DFT results

compound & space group & functional & remark & result & experiment \\
\hline
Ni₂Co₂SiGe & P3m1, No. 156 & PET-OMat-S (machine-learned potential) & - & elastic modulus C44 47.13 GPa & - \\
TlInSSe & R3m & SevenNet-l3i5 (machine-learned potential) & - & elastic modulus C44 18.85 GPa; Poisson's ratio (Voigt–Reuss–Hill average) 0.320; longitudinal sound velocity vl (polycrystalline) 3.125 km/s; polycrystalline shear wave velocity 1.607 km/s; Debye temperature derived from elastic moduli 180.0 K & - \\
CuPt-ordered In₂PAs & - & GFN1-xTB (tight binding) & - & elastic modulus C44 16.86 GPa; Poisson's ratio (Voigt–Reuss–Hill average) 0.354; Vickers hardness predicted by an empirical model 2.934 GPa; longitudinal sound velocity vl (polycrystalline) 4.102 km/s; polycrystalline shear wave velocity 1.949 km/s; Debye temperature derived from elastic moduli 217.0 K & - \\
NiO (nickelous oxide) & Fm-3m, No. 225 & DFT (LDA) & doubtful & elastic modulus C44 40.09 GPa; Poisson's ratio (Voigt–Reuss–Hill average) 0.400; longitudinal sound velocity vl (polycrystalline) 6.633 km/s; polycrystalline shear wave velocity 2.706 km/s; Debye temperature derived from elastic moduli 450.6 K & C44 105 GPa (298 K, ultrasonic), Poisson's ratio 0.28 (single crystal, 298 K), longitudinal speed of sound 6.6 km/s (293 K), transverse speed of sound 3.65 km/s (298 K), Debye temperature 595 K (single crystal, calorimetric, low-temperature specific heat) \\